Calculated properties

DFT-PBEsol run on LiAlS2 (R3m), (11-20) surface, 7.5 Å film finished: calculated smallest direct gap = 2.634 eV
DFT-PBEsol run on Nb2CN (R-3m, rhombohedral), neutral point defect V_Nb, 28 atoms per supercell, pure elements as reference (remark: doubtful: it includes the strain energy of another functional's geometry) finished: formation energy = 2.8 eV
DFT-HSE06 run on Li2ScInO4(100) surface (I-4m2, tetragonal), slab thickness = 6.4 Å finished: calculated band gap = 3.9 eV
MACE-MPA-0+D3(BJ) (machine-learned potential) run on ordered Ge1.5Si1.5N4 (Pm, monoclinic), point defect C_N (site 7 of 8), 1 out of 16 finished: substitution energy = 2.7 eV
DFT-PBE run on ordered Ba0.5Sr0.5O(110) surface (P4/mmm, tetragonal), slab thickness = 10.9 Å finished: electron affinity = 1.1 eV
HSE06@PBE run on Ga3AlAs3Sb(010) surface (Cm, monoclinic), slab thickness = 10.2 Å finished: ionization potential = 5.2 eV
PET-OMAD-S (machine-learned potential) run on NbMoSe4 (P-6m2), neutral Mo vacancy, 24-atom cell, from the pure elements (remark: doubtful: it includes the strain energy of another functional's geometry) finished: formation energy = 5.1 eV
PBE+D3(BJ) run on FeCoO4 (P2/m, monoclinic), nanosheet, 1L nanosheet finished: density of states within about 0.2 eV of the Fermi level = 0.573 states/eV per atom, spin polarisation near the Fermi level = -95.05 %, largest spin moment on one atom = 2.047 μB
r²SCAN+D4 run on Al2NP (R-3m, rhombohedral), point defect C_N, 25% C-doped finished: density of states within about 0.4 eV of the Fermi level = 0.156 states/eV per atom
DFT-r2SCAN run on Ag2Ti2SiGe (Pmn21, orthorhombic), neutral point defect Ti_Ag (next to 2 Ag, 3 Ge, 1 Si and 6 Ti), 24 atoms per supercell, pure elements as reference finished: formation energy = -1.3 eV
DFT-r2SCAN run on In, film, in (111) orientation,, about 10 Å thick, with lead in place of the outermost indium finished: work function = 3.7 eV
DFT-PBE run on α-quartz SiO2 (P3221), (0001) surface, 9.1 Å film finished: calculated smallest direct gap = 3.919 eV [lab value: bulk SiO2 (P42/mnm): optical gap 8.75 eV (single crystal, 290 K, optical absorption threshold)]
r²SCAN+D3(BJ) run on Hf3Zr2S3Se7 (P3m1, trigonal), point defect Cl_S (site 3 of 3), 1 out of 9 finished: substitution energy = 0.2 eV
r²SCAN+D3(BJ) run on ordered In0.25Ga0.75Se (P21/m, monoclinic) finished: lattice constant a = 6.624 Å, lattice constant b = 3.813 Å, lattice constant c = 16.34 Å, density = 5.150 g/cm³, mean distance to the nearest neighbour = 2.472 Å, β of the conventional cell = 90.08 °
PET-OMat-S+D3(BJ) (machine-learned potential) run on Cd2AsPO6, nanosheet (remark: doubtful: the cell and its end members may not have kept one structure) finished: energy of mixing from CdPO3 and CdAsO3 as such sheets = 2.913 meV/atom
DFT-PBEsol run on PtCoO2(11-20) surface (R-3m, rhombohedral), slab thickness = 7.0 Å finished: surface energy = 1.8 J/m²